CaC2-type gadolinium dicarbide by GGA-PBEsol → unit cell dimension a 3.670 angstrom, c lattice constant 6.214 angstrom; vs measured: a = 3.718, c = 6.275 Å (diffraction)
alpha-thallium by revPBE → elastic stiffness c33 38.9 GPa, elastic stiffness c44 6.8 GPa, elastic stiffness c66 3.2 GPa; vs measured: C33 = 52.8 GPa (single crystal, 300 K), C44 = 7.26 GPa (single crystal, 300 K, ultrasonic pulse-echo), C66 = 2.7 GPa (hcp, 300 K)
GeIn$_{2}$Li$_{2}$S$_{6}$ in No. 9, on the r2SCAN structure by CAM-B3LYP → calculated band-gap energy 5.88 eV; vs measured: band gap = 3.45 eV
CsDyTe$_{3}$Zn in No. 63 by GGA-PBEsol → mean atomic volume 34.9 Å3/atom; vs measured: volume = 35.46 Å³/atom (153 K, diffraction)
cesium silver bismuth chloride double perovskite in No. 225 by r²SCAN+rVV10 → calculated band-gap energy 2.13 eV; vs measured: band gap = 2.77 eV (elpasolite (double perovskite), powder, indirect)
iridium diselenide (IrSe$_{2}$) in No. 62 by rev-vdW-DF2 → ΔE$_{f}$ -0.32 eV/atom
X2-YSO in No. 15 by PBE+D3 → ΔE$_{f}$ -3.44 eV/atom; vs measured: formation enthalpy = -2868 kJ/mol (high-temperature drop solution calorimetry)
hexagonal iron germanide in No. 191 by rev-vdW-DF2 → spin moment of iron 1.46 Bohr magnetons; vs measured: ordered moment = 1.6 μB (single crystal, for Fe, 4.2 K, single-crystal neutron diffraction)
Mn$_{2}$Nb in No. 194 by HSE06+D3 → spin moment of niobium 0.15 Bohr magnetons, spin moment of manganese 3.82 Bohr magnetons
NaCl-type silver(I) fluoride by GGA-PBE → ΔE$_{f}$ -0.93 eV/atom; vs measured: formation enthalpy = -204.6 kJ/mol (298 K)
pyrite-type nickel disulfide by LAK → K$_{0}$ 79 GPa; vs measured: bulk modulus = 109 GPa (vaesite, isothermal, linear P-V fit to 4 GPa, static compression)
indium nitride (InN) by r²SCAN+D3 → unit cell dimension a 3.537 angstrom, c lattice constant 5.703 angstrom; vs measured: a = 3.54 Å (wurtzite, 298 K)
diiron phosphide (Fe$_{2}$P) in No. 189 by r²SCAN0 → ΔE$_{f}$ -0.25 eV/atom; vs measured: formation enthalpy = -38.5 kcal/mol (298 K)
wurtzite-stannite copper cadmium germanium sulfide in No. 31 by PBE0 → ΔE$_{f}$ -0.55 eV/atom
gadolinia (Gd$_{2}$O$_{3}$) in No. 206 by vdW-DF2 → spin moment of gadolinium 6.81 Bohr magnetons
zinc blende ZnS by B3LYP → unit cell dimension a 5.496 angstrom; vs measured: a = 5.409 Å (sphalerite (zinc blende))
B$_{3}$Cd$_{4}$GdO$_{10}$ in No. 8 by LAK → mean atomic volume 12.4 Å3/atom; vs measured: volume = 12.04 Å³/atom (293 K, diffraction)
NaCl-type lithium hydride by PBE+D3 → ε$_{s}$ 12.9; vs measured: static permittivity = 12.9 (table mostly at 300 K)
trigonal magnesium antimonide by rVV10 → unit cell dimension a 4.614 angstrom, c lattice constant 7.319 angstrom; vs measured: a = 4.57, c = 7.22 Å
Mg3(BO3)2 in Pnnm by B3LYP → optical permittivity ε$_{opt}$ 2.68
zircon-type neodymium vanadate by r²SCAN+D4 → unit cell dimension a 7.342 angstrom, c lattice constant 6.429 angstrom; vs measured: a = 7.329, c = 6.436 Å (zircon)
type-I clathrate K$_{4}$Si$_{23}$ by vdW-DF-cx → ΔE$_{f}$ -0.05 eV/atom
AlGeNa in No. 129 by HSE → calculated band-gap energy 0.00 eV
wolframite-type indium niobate by BEEF-vdW → unit cell dimension a 4.907 angstrom, lattice constant b 5.895 angstrom, c lattice constant 5.213 angstrom, lattice parameter β 91.01 degrees; vs measured: a = 4.836, b = 5.771, c = 5.144 Å (powder X-ray diffraction, on the paper's own axes)